First-principles data

compound & space group & case & functional & remark & result & measured \\
\hline
NbLaCaBaO6 & Cm & - & r2SCAN & - & mean separation ⟨d⟩ between barium and its 5 closest neighbors 2.730 angstrom; mean separation ⟨d⟩ between calcium and its 5 closest neighbors 2.414 angstrom & - \\
magnesium silver antimonide (MgAgSb) & P63mc & - & LAK & - & D(E) averaged from about 0.2 eV below to about 0.2 eV above E_F 0.105 states/eV per atom & - \\
Sr2AsBr & R-3m & - & LDA & - & m_h* (harmonic average over directions) 0.519 m₀ & - \\
Al-Zr-Ti compound AlZr2Ti & P4/mmm & - & PBEsol & without LO-TO splitting & top zone-centre optical mode 280 cm-1 & - \\
sodium potassium chloride (NaK2Cl3) & I4/mmm & - & DD-r²SCANH & - & computed E_g 8.70 eV & - \\
Ta-Pt compound TaPt & P4/nmm & - & PET-OMAD-S (machine-learned potential) & - & V/N 16.4 Å³/atom & - \\
CdS & R3m & - & HSE06 & - & V/N 25.5 Å³/atom & CdS (F-43m): volume 24.81 Å³/atom (diffraction) \\
Sc-Ni-Cd compound Sc3Ni2Cd & P4/mmm & - & BLYP & - & D(E) averaged from about 0.2 eV below to about 0.2 eV above E_F 0.763 states/eV per atom & - \\
Nb-W-Pt compound NbW2Pt3 & P4/mmm & - & r2SCAN & - & computed E_g 0.00 eV & - \\
CuBa2O2F & R-3m & - & PET-OMAD-S (machine-learned potential) & - & bulk modulus B 52 GPa & - \\
PbSnCa6NF & F-43m & - & r2SCAN & - & computed minimum direct band gap 0.400 eV & - \\
BaSrZnCd3Al2Si2 & P1 & - & PBEsol & - & v_L (polycrystal) 4.530 km s⁻¹; transverse acoustic velocity v_T in polycrystalline form 2.727 km s⁻¹; θ_D^el 319.0 K & - \\
copper indium gallium telluride (CuInGa4Te8) & P-42m & - & PBEsol & - & Hill-averaged shear modulus G_H 18.94 GPa; Hill Young's modulus E_H 48.11 GPa; stiffness matrix element C11 53.24 GPa; stiffness matrix element C12 31.99 GPa; stiffness matrix element C13 23.97 GPa & - \\
SnMg2SiAs4 & I-4 & - & HISS & - & effective mass of electrons 0.20 m₀ & - \\
cesium magnesium silver telluride (CsMgAgTe2) & I-4m2 & - & r2SCAN & - & ΔH_f -0.95 eV/atom & - \\
BaSrZr2O6 & Imm2 & on the lattice of BaSrPb2O6 & HSE06 & without LO-TO splitting & top zone-centre optical mode 753 cm-1 & - \\
Ti-Rh-Co-Ni compound Ti2Rh2Co3Ni & Fmmm & - & HSE06 & without LO-TO splitting & top zone-centre optical mode 309 cm-1 & - \\
calcium aluminum gallium oxide (CaAlGa3O7) & P1 & uniaxial [010] strain of +1% & DD-RSH-CAM & - & computed minimum direct band gap 6.978 eV & - \\
SrCaSn4Se6 & C2/m & - & PBEsol & - & bulk modulus B 52 GPa & - \\
AgYNa2IBr5 & P1 & - & PBEsol & doubtful & computed E_g 3.15 eV & - \\
Zn4BeSe3Te2 & Imm2 & - & PBEsol & - & V/N 23.3 Å³/atom & - \\
PdIn & Pm-3m & +0.8% uniaxial strain along [110] & r2SCAN & - & V/N 17.5 Å³/atom & - \\
Fe-Rh-Al compound FeRh3Al2 & P4/mmm & uniaxial [100] strain of +1.5% & optPBE-vdW & - & magnetic moment per atom 0.68 μ_B/atom & - \\
GeSiCSn & Cc & at 5 GPa & r2SCAN & - & computed E_g 0.18 eV & - \\